{"formula": "Cu₃AsS₄", "sg": "I4̄2m", "case": "at T = 300 K", "observed": "Cu3AsS4 (Pmn21): thermal conductivity 3.02 W/(m K) (300 K); Cu3AsS4 (enargite, Pmn21): thermal conductivity 3.02 W/(m K)", "xc": "DFT-r2SCAN", "κ_lat (a axis) [W/(m·K)]": 5.4, "b-direction phonon thermal conductivity k_ph [W/(m·K)]": 5.4, "lattice thermal conductivity κ_l in the c direction [W/(m·K)]": 4.8}
{"formula": "CuAlTe2", "sg": "Pm", "xc": "r2SCAN+rVV10", "averaged Cu self-IFC [N/m]": 46, "averaged Al self-IFC [N/m]": 123, "averaged Te self-IFC [N/m]": 109}
{"formula": "tetragonal rubidium hexaiodotellurate", "sg": "P4/mnc", "xc": "r2SCAN and r2SCAN+rVV10", "remark": "has imaginary modes", "electronic dielectric constant": 5.30, "ionic contribution to the dielectric constant": 4.87, "refractive index (RI)": 2.30, "refractive index anisotropy (Δn)": 0.102, "reflectance in the transparent region below the gap": 0.156, "α_el [Å³ per formula unit]": 53.9}
{"formula": "YbAg2Si2", "sg": "I4/mmm", "xc": "DFT-r2SCAN", "Fermi-level DOS including spin-orbit effects [per eV per atom]": 0.91}